Computed values

| Formula | Space group | System | expt. | Method | Remark | Result |
|---|---|---|---|---|---|---|
| In3GaO6 | Ia-3 | - | - | r²SCAN | - | r2SCAN electronic dielectric constant 4.28 |
| Zr3ZnO | Cmcm | - | - | r²SCAN | - | r2SCAN Fermi-surface spread of the superconducting gap Δk, including any spin-orbit correction 30 %; intrinsic London penetration depth from r²SCAN, with any correction for spin-orbit coupling 70 nm; ξ0 (clean limit, r2SCAN + any SOC correction) 249 nm; product λ⟨ω²⟩ of EPC constant and mean square phonon frequency in r2SCAN, with any SOC correction 229 meV²; Allen-Dynes logarithmic average frequency ωln (r2SCAN, any SOC correction included) 17.4 meV |
| cubic BiAuBa2 | Fm-3m | - | - | HSE06, with r²SCAN's spin-orbit correction | - | calculated absorber energy bandgap (Eg) in the photodiode 0.56 eV |
| tetragonal ZrGeO4 (zirconium orthogermanate) | I41/a | - | - | r²SCAN | - | total (electronic + ionic) dielectric constant 17 |
| monoclinic ScBi3Se6 | P21/m | - | - | r²SCAN+rVV10 | - | crystal density 6.97 g/cm³; energy above the lowest-energy combination of other phases 85 meV/atom; cohesive energy Ec 3.53 eV atom⁻¹ |
| YCuIn2 | I4/mmm | - | - | r²SCAN | - | E_f -0.4 eV atom⁻¹ |
| NbCuSi | Pnma | - | - | r²SCAN | - | crystal density 7.33 g/cm³; energy above the lowest-energy combination of other phases 23 meV/atom; cohesive energy Ec 5.50 eV atom⁻¹; D(EF) 0.11 per eV per atom |
| tetragonal Zr3GeO8 | I-42m | - | - | the Bethe-Salpeter equation (on r²SCAN's bands) | - | lowest singlet exciton binding energy from the Bethe–Salpeter equation 0.748 eV; exciton singlet–triplet splitting 42.9 meV; energy of the first non-dark singlet exciton relative to the lowest singlet 0.000 meV |
| orthorhombic SiTe (silicon monotelluride) | Cmc21 | - | SiTe (amorphous): optical gap 1.24 eV (mobility edge to mobility edge transition, pump-probe reflectivity) | HSE | - | calculated energy gap 1.0 eV |
| orthorhombic Os13Mn3 | Amm2 | - | - | r²SCAN | - | crystal density 19.72 g/cm³; energy above the lowest-energy combination of other phases 135 meV/atom; cohesive energy Ec 7.11 eV atom⁻¹; D(EF) 0.67 per eV per atom |
| cubic Ti3MgN4 | Pm-3m | - | - | r²SCAN | - | ω_log (r2SCAN) 38.7 meV; defect-free London length λL with the r2SCAN functional 43 nm; clean-limit coherence length (r2SCAN) 208 nm; superconducting gap variation over the Fermi surface (r2SCAN) 115 %; twice the first moment of the Eliashberg function α²F(ω) in r2SCAN 1069 meV² |
| CaY3Pt2 | Pmc21 | - | - | r²SCAN+rVV10 | - | crystal density 7.70 g/cm³; energy above the lowest-energy combination of other phases 19 meV/atom; cohesive energy Ec 5.50 eV atom⁻¹; D(EF) 0.95 per eV per atom |
| Heusler ScPd2Al | Fm-3m | (331) surface | - | r²SCAN | - | surface energy per unit area 1.5 J m⁻² |
| cubic Pd13Te3 | Fd-3m | - | - | r²SCAN | - | avg. imaginary dielectric constant from band-to-band transitions (800–2500 nm) 41.1; mean absorption cross section per unit volume of a small sphere in water at wavelengths from 700 to 1350 nm 5.6 μm² per μm³; mean absorption cross section per unit volume of a small sphere in water at wavelengths from 400 to 700 nm 20.3 μm² per μm³ |
| rhombohedral Nb3ZrO6 | R-3 | - | - | r²SCAN | - | modulus of rigidity 65 GPa; Young's modulus E 171 GPa |
| Mo4N3 | I4/mmm | (110) surface | - | r²SCAN | perhaps lowered by a distortion | surface energy per unit area 1.4 J m⁻² |
| tetragonal Ag4SiO4 (silver orthosilicate) | P42/n | (221) surface | - | r²SCAN | - | surface energy per unit area 0.6 J m⁻² |
| Zr2Co | I4/mcm | - | bulk modulus 100 GPa (tetragonal CuAl2-type, 303 K, high-pressure synchrotron XRD) | r²SCAN | - | incompressibility 108 GPa |
| orthorhombic Nb2NdCsO7 | Pmc21 | - | - | r²SCAN | - | E_f -3.1 eV atom⁻¹ |
| rhombohedral Ti3La4O12 | R-3 | - | - | r²SCAN | - | r2SCAN Boltzmann-transport lattice thermal conductivity κl along the best-conducting direction at room temperature 2.88 W/m·K |
| rhombohedral Zn2SrLi2Ge2 | R-3m | - | - | r²SCAN | - | incompressibility 45 GPa |
| Ra3RuO7 | P4/mbm | - | - | r²SCAN | - | incompressibility 77 GPa |
| trigonal TiS2 (titanium(IV) sulfide) | P-3m1 | - | bulk modulus 45.9 GPa (by x-ray diffraction under pressure) | r²SCAN | - | incompressibility 31 GPa |
| SrYPd | P21/c | - | - | r²SCAN | - | modulus of rigidity 17 GPa; Young's modulus E 44 GPa |
| orthorhombic GaV5C2 | Cmcm | no spin | - | r²SCAN+rVV10 | - | crystal density 6.28 g/cm³; cohesive energy Ec 5.88 eV atom⁻¹; D(EF) 0.433 per eV per atom |
| trigonal AlSiTe3 | P-31m | - | - | optB88-vdW | - | E_f -0.3 eV atom⁻¹ |
| orthorhombic ZnLa2O4 | Pnma | - | - | r²SCAN+rVV10 | - | incompressibility 88 GPa |
| RbSc(SeO3)2 | R-3m | - | RbSc(SeO3)2 (P63mc): optical gap 4.9 eV (298 K, UV-vis diffuse reflectance) | HSE | - | calculated minimum direct energy gap 5.09 eV; calculated electronic band gap Eg with SOC included 4.87 eV |
| BiSc3S6 | Fdd2 | (100) surface | - | r²SCAN+rVV10 | - | surface energy per unit area 0.5 J m⁻² |
| PbSb2Te4 | R-3m | - | - | HSE06+D3 | - | calculated minimum direct energy gap 0.41 eV; calculated electronic band gap Eg with SOC included 0.17 eV; crystal density 7.34 g/cm³; energy above the lowest-energy combination of other phases 9 meV/atom |
| NiPdSi2 | P21/m | - | - | r²SCAN | - | ρ(300 K) for 8 nm × 8 nm wire (r2SCAN, SOC-corrected where applicable) 23.1 μΩ-cm; τ_Drude(300 K) 11.6 fs; phonon-limited resistivity at 77 K from the Ziman formula (r2SCAN, including any spin-orbit correction) 2.16 μΩ-cm; ħω_p (r²SCAN) 5.19 eV; temperature coefficient of the phonon-limited resistivity at room temperature (r2SCAN, with any spin-orbit correction) 0.377 % per K; resistivity anisotropy ρ_max/ρ_min (r2SCAN, with any spin-orbit correction) 1.14 |
| hexagonal SnHf2P | P63/mmc | - | - | r²SCAN+rVV10 | - | net magnetic moment μ 0.0 μB/atom |